First-principles data

tetragonal BaCN$_2$ by DFT (r2SCAN) (remark: without LO-TO splitting) => highest optical phonon frequency at Γ 2001 cm-1 [experiment: highest zone-centre phonon 1960 cm⁻¹ (tetragonal, powder, FT-IR)]
orthorhombic Tl$_3$VO$_4$ (Imm2) by the Bethe-Salpeter equation (on r2SCAN's bands) => total oscillator strength per unit volume of the lowest-energy bright exciton 1.88 per nm³, oscillator strength of the first bright exciton along its strongest polarization direction 5.6 per nm³, E$_b$^BSE (lowest singlet exciton) 0.379 eV, energy of the first bright exciton relative to the lowest singlet exciton 0.000 meV
Sr2Ca3Ge3 (I4cm) by DFT (r2SCAN) => calculated electronic band gap 0.00 eV
NbSeS2 (P-1) by r2SCAN+rVV10 => mass density 4.87 g/cm^3, energy relative to the most stable decomposition products 35 meV/atom, cohesive energy E$_c$ 4.79 eV atom⁻¹